Computed values

Crystal & Space group & System & Functional & Remark & Result & experimental value \\
\hline
rock salt TiN & Fm-3m & - & BLYP & - & mean atomic volume 10.0 Å³ per atom & volume 9.49 Å³/atom (diffraction) \\
wurtzite CuI & P6_3mc & - & PBE & - & VRH shear modulus G 14.94 GPa; isotropic Young's modulus in the Voigt–Reuss–Hill (VRH) scheme 39.76 GPa; elastic constant C11 60.19 GPa; elastic constant C12 31.37 GPa; elastic constant C13 24.04 GPa & - \\
Al6P3As2Sb & C2 & - & PBEsol & - & a 12.64 Å; lattice parameter b 5.650 Å; c 7.998 Å; mass density 3.227 g/cm³; mean nearest-neighbour (NN) spacing 2.419 Å; conventional-cell β 108.5 deg & - \\
Sc2GeSiO7 & Cm & -0.8% biaxial strain in the (001) plane & r2SCAN+rVV10 & doubtful & hole effective mass (harmonic mean over directions) 3.122 m_e & - \\
TiNb2N3 (titanium niobium nitride) & Immm & - & PBE & - & longest Nb–neighbour distance in the first coordination sphere 2.227 Å & - \\
In2SbBi & R3m & - & PBEsol+D3 & without LO-TO splitting & highest phonon wavenumber at q = 0 (without LO–TO splitting) 177 cm⁻¹ & - \\
TiHf2NbO8 (titanium hafnium niobium oxide) & Cmm2 & - & PBE & doubtful & electronic density of states near the Fermi level (within about 0.4 eV) 0.318 states/eV per atom; DOS spin polarization near E_F 64.62 % & - \\
Pd-Co compound PdCo2 & P-3m1 & - & PET-OMat-S (machine-learned potential) & - & mean atomic volume 12.6 Å³ per atom & - \\
SrHgPBr & Pmm2 & -1% uniaxial strain along [001] & PBE & - & longest Sr–neighbour distance in the first coordination sphere 3.228 Å & - \\
CsCl-type CsBr & Pm-3m & - & HSE06 & - & theoretical bandgap 5.41 eV & band gap 7.5 eV (mean value) \\
PdNi7Ge7Si & Pm & -0.8% biaxial strain in the (001) plane & PBE & - & longest Ni–neighbour distance in the first coordination sphere 2.934 Å; out-of-plane strain ε_⊥ for the (001) orientation 0.884 % & - \\
SnO2 (tin oxide) & - & isolated sheet & MACE-MPA-0+D3(BJ) (machine-learned potential) & - & heat of formation -1.69 eV atom⁻¹ & - \\
InGaS2 (indium gallium sulfide) & - & isolated sheet & WC & doubtful & valence band maximum below the vacuum level 6.47 eV & - \\
GaB2PAs2 & P3m1 & - & r²SCAN & - & theoretical bandgap 0.87 eV & - \\
HfTiN2 & R3m & - & PBEsol & - & electronic density of states near the Fermi level (within about 0.2 eV) 0.383 states/eV per atom; mean magnitude of the group velocity on the Fermi surface 4.792 10⁵ m/s; isotropically averaged Drude plasma energy 4.525 eV; intraband plasma energy for polarisation parallel to the basal plane 4.539 eV; ħω_p,c 4.496 eV; direction-averaged ρλ 12.72 10⁻¹⁶ Ω m² & - \\
H4MnO2BrCl & Cm & +0.5% uniaxial strain along [010] & HSE06 & - & magnetic moment 0.56 μ_B/atom & - \\
Sb2S3 & C2/m & -4.5% uniaxial strain along [100], other dimensions held & PBE+D3(BJ) & - & theoretical smallest direct gap 0.825 eV & unstrained Sb2S3 (Pnma): smallest direct gap 1.72 eV (single crystal, direct, optical absorption) \\
TaSi4CGe4 & R3m & - & r²SCAN & - & electronic density of states near the Fermi level (within about 0.2 eV) 0.284 states/eV per atom & - \\
GeSi3 & P3m1 & +0.8% uniaxial strain along [0001] & PBE & - & a 3.899 Å; c 6.498 Å; mass density 3.046 g/cm³; mean nearest-neighbour (NN) spacing 2.394 Å; d_min(Si–first shell) 2.386 Å; longest Si–neighbour distance in the first coordination sphere 2.455 Å & - \\
Li4TaCo3O8 (lithium tantalum cobalt oxide) & R-3m & - & PBEsol & doubtful & magnetic moment 0.62 μ_B/atom & - \\
MoWSSe3 & P3m1 & +3% uniaxial strain along [0001] & GLLB-SC & doubtful & hole effective mass (harmonic mean over directions) 0.654 m_e & - \\
In2PSb & P-4m2 & - & LDA & without LO-TO splitting & highest phonon wavenumber at q = 0 (without LO–TO splitting) 297 cm⁻¹ & - \\
In2GaAlN4 (indium gallium aluminum nitride) & Pm & +1% uniaxial strain along [010] & PBEsol & - & mean atomic volume 13.2 Å³ per atom & - \\
TlBiMo2O6 & Pmm2 & +1.5% biaxial strain in the (100) plane & LDA & - & electronic density of states near the Fermi level (within about 0.2 eV) 0.312 states/eV per atom & - \\